Measurements on LiAlO2 (P41212) find a volume of 10.43 Å³/atom (345 K, diffraction). Within DFT-PBE, alpha-lithium aluminum oxide (space group R-3m) is found to have a mean atomic volume of 8.3 A^3/atom.